Crystal & Symmetry & lab value & Functional & Remark & Result \\
\hline
monoclinic Al$_2$CrO$_5$ & C2/c & - & HSE & - & computed E$_g$^dir 2.21 eV \\
DyNbO4 & I41/a & DyNbO4 (monoclinic fergusonite, C2/c): band gap 4.93 eV (powder, UV-vis diffuse reflectance) & r²SCAN & 4f levels left out & computed E$_g$^dir 4.52 eV \\
monoclinic Ag$_2$ZrF$_6$ & C2/c & - & HSE & - & computed E$_g$^dir 4.30 eV; computed E$_g$ (with SOC) 4.17 eV \\
Ba2PaVO6 & Fm-3m & - & HSE & - & computed E$_g$^dir 2.62 eV; computed E$_g$ (with SOC) 2.60 eV \\
CaAgF5 & P-1 & - & HSE & - & computed E$_g$^dir 2.19 eV \\
rhombohedral Sr$_6$ScCr(BO$_3$)$_6$ & R$\bar{3}$ & - & HSE & - & computed E$_g$^dir 5.44 eV \\
orthorhombic LiBaSmS$_3$ & Pnma & - & HSE & 4f levels left out & computed E$_g$^dir 2.72 eV \\
GaUF6 & Fm-3m & - & HSE & - & computed E$_g$^dir 3.52 eV \\
triclinic Nd$_4$PdO$_7$ & P$\bar{1}$ & - & HSE & 4f levels left out & computed E$_g$^dir 2.77 eV \\
orthorhombic C$_8$H$_7$ClO & P2$_1$2$_1$2$_1$ & - & HSE & - & computed E$_g$^dir 4.12 eV; computed E$_g$ (with SOC) 4.11 eV \\
perovskite LaErO$_3$ & - & - & r²SCAN & 4f levels left out & computed E$_g$^dir 5.04 eV \\
orthorhombic KCoNp$_2$S$_4$ & Cmcm & - & HSE & - & computed E$_g$^dir 1.21 eV \\